[PET-OMat-S (machine-learned potential)] ordered MgGe₀.₅Si₀.₅N₂ (space group #7) (remark: without LO-TO splitting): ω_max(Γ) = 853 1/cm
[r2SCAN+D3(BJ)] NbW₂ReS₈ (space group #25): electronic density of states near the Fermi level (within about 0.4 eV) = 0.333 states/eV per atom
[PBEsol] BaCd2S3 (space group Cmmm), on the lattice of SrCd2S3: electronic density of states near the Fermi level (within about 0.2 eV) = 0.129 states/eV per atom
[PBEsol] BaPbTi2O6 (space group Amm2), +0.8% uniaxial strain along [001]: d_max from Ba to its first coordination shell = 2.956 angstrom, mean lateral strain ε_lat = -0.110 %
[r2SCAN] SrPbTi2O6 (space group I4mm) (remark: doubtful): CBM effective mass = 0.71 m_0
[PET-OMat-S (machine-learned potential)] cubic TiH₂: mean atomic volume = 7.2 Å³/atom [experiment: volume = 7.25 Å³/atom (diffraction)]
[optB88-vdW] ordered Zr₀.₂Ti₀.₈N (space group #87): electronic density of states near the Fermi level (within about 0.2 eV) = 0.435 states/eV per atom
[PBEsol] Mn₅Se₈ (space group #12): formation enthalpy = -0.42 eV atom⁻¹